RhSn2 (Fm-3m); mBEEF; mean atomic volume 20.9 A^3/atom; vs experiment: RhSn2 (I4/mcm): volume 19.37 Å³/atom (diffraction)
BaGe2Te3 (P-3m1); PET-OMAD-S (machine-learned potential); mean atomic volume 30.9 A^3/atom
scheelite-type lutetium vanadate (I4_1/a); DFT-LDA; mean atomic volume 10.9 A^3/atom; vs experiment: LuVO4 (I41/amd): volume 12.80 Å³/atom (298 K, diffraction)
NiAs-type titanium monoarsenide (P6_3/mmc); DFT-LDA; mean atomic volume 16.7 A^3/atom
Ga2Al3P3As2 (Imm2); DFT (PBEsol); mean atomic volume 21.3 A^3/atom
Ti2Ru3Al (P4/mmm); AM05; mean atomic volume 13.8 A^3/atom
Zn4S3Te (Pmm2); rVV10; mean atomic volume 22.4 A^3/atom
MgZn4STe4 (I-4); DFT (PBEsol); mean atomic volume 26.8 A^3/atom
cuprous aluminum tetrabromide (I-4); r2SCAN+D4; mean atomic volume 28.3 A^3/atom; vs experiment: CuAlBr4 (P-42c): volume 29.04 Å³/atom (293 K, diffraction)
HfPt (P4/nmm); HISS; mean atomic volume 18.9 A^3/atom; vs experiment: HfPt (Pm-3m): volume 16.85 Å³/atom (diffraction)
RbS3Br (R3m); DFT (r2SCAN); mean atomic volume 33.7 A^3/atom
La3AuS6 (P-1); PBE0; mean atomic volume 25.9 A^3/atom
Sc3AlN4 (Pm-3m), at 20 gigapascals; SOGGA11; mean atomic volume 9.9 A^3/atom
niobium(II) oxide (Pm-3m); MS2; mean atomic volume 12.4 A^3/atom; vs experiment: volume 12.44 Å³/atom (diffraction)
BaIn2TeSe3 (C2); rev-vdW-DF2; mean atomic volume 33.8 A^3/atom
HfV2N3 (P-6m2); DFT (PBEsol); mean atomic volume 9.4 A^3/atom